{"formula": "Sn4CSi3", "sg": "Amm2", "case": "-1% biaxial strain in the (001) plane", "xc": "r2SCAN meta-GGA", "volume [Å³/atom]": 24.0}
{"formula": "La₂AsBi", "sg": "No. 227", "xc": "DFT (PBEsol)", "volume [Å³/atom]": 31.7}
{"formula": "CdCu2O3", "sg": "Pmmn", "xc": "DFT (PBEsol)", "volume [Å³/atom]": 11.7}
{"formula": "LiSb₃O₄Br₂", "sg": "No. 38", "xc": "SevenNet-l3i5+D3(BJ) (machine-learned potential)", "volume [Å³/atom]": 17.2}
{"formula": "intermetallic Co₂NiSn", "sg": "No. 123", "xc": "HSE06 hybrid DFT", "volume [Å³/atom]": 13.5}
{"formula": "B8P6SbAs", "sg": "Amm2", "xc": "r2SCAN meta-GGA", "volume [Å³/atom]": 12.6}
{"formula": "intermetallic NbAu₂", "sg": "No. 191", "xc": "PET-MAD-S 1.6 (machine-learned potential)", "volume [Å³/atom]": 17.3, "experimental value": "volume = 16.69 Å³/atom (diffraction)"}
{"formula": "Al₄GaAs₄Sb", "sg": "No. 44", "xc": "DFT (PBEsol)", "volume [Å³/atom]": 24.0}
{"formula": "IrCoSi (iridium cobalt silicide)", "sg": "No. 129", "xc": "r2SCAN meta-GGA", "volume [Å³/atom]": 12.2}
{"formula": "Pt2NiCu3", "sg": "C2/m", "xc": "EAM (force field)", "volume [Å³/atom]": 12.1}
{"formula": "BaZnO₂ (barium zinc oxide)", "sg": "No. 152", "case": "biaxially strained by -0.8% in the (101̄0) plane", "xc": "rigid-ion Morse (force field)", "volume [Å³/atom]": 16.9, "experimental value": "unstrained BaZnO2 (P3121): volume = 16.84 Å³/atom (diffraction)"}
{"formula": "HfGeN₂O", "sg": "No. 107", "xc": "B3PW91", "volume [Å³/atom]": 15.2}
{"formula": "NaLiCa₂I₆ (sodium lithium calcium iodide)", "sg": "No. 146", "xc": "HSE06 hybrid DFT", "volume [Å³/atom]": 37.9}
{"formula": "RuZn7", "sg": "Fm-3m", "case": "-1% uniaxial strain along [001]", "xc": "r2SCAN meta-GGA", "volume [Å³/atom]": 13.7}
{"formula": "WSi₄C₅", "sg": "No. 160", "xc": "DFT (PBEsol)", "volume [Å³/atom]": 10.8}
{"formula": "intermetallic TaPd", "sg": "No. 129", "case": "biaxially strained by +3% in the (001) plane", "xc": "PET-MAD-S 1.6 (machine-learned potential)", "volume [Å³/atom]": 16.7}
{"formula": "CdHg3MgTe5", "sg": "R3m", "case": "at 3 GPa", "xc": "SevenNet-l3i5+D3(BJ) (machine-learned potential)", "volume [Å³/atom]": 32.4}
{"formula": "Pt7In3", "sg": "C2/m", "case": "at 2.5 GPa", "xc": "PET-OMat-S (machine-learned potential)", "volume [Å³/atom]": 16.7}
{"formula": "CuHg₂GaSe₄ (copper mercury gallium selenide)", "sg": "No. 40", "xc": "r2SCAN meta-GGA", "volume [Å³/atom]": 25.4}
{"formula": "TiCo4Cu", "sg": "F-43m", "xc": "r2SCAN meta-GGA", "remark": "doubtful", "volume [Å³/atom]": 12.0}
{"formula": "intermetallic MgRuIn", "sg": "No. 38", "xc": "PET-MAD-S 1.6 (machine-learned potential)", "volume [Å³/atom]": 17.1}
{"formula": "C₁₀H₂₄Cu₂N₄O₈", "sg": "No. 2", "case": "at 8 GPa", "xc": "rVV10", "remark": "not the ground state; doubtful", "volume [Å³/atom]": 6.9, "experimental value": "C10H24Cu2N4O8 (P-1) at ambient pressure: volume = 8.57 Å³/atom (123 K, diffraction)"}
{"formula": "Zr5Ge", "sg": "P-62m", "xc": "r2SCAN meta-GGA", "volume [Å³/atom]": 21.7}
{"formula": "FePSe", "sg": "No. 14", "case": "[001] axis strained uniaxially by +1.5%", "xc": "DFT (PBEsol)", "volume [Å³/atom]": 14.3}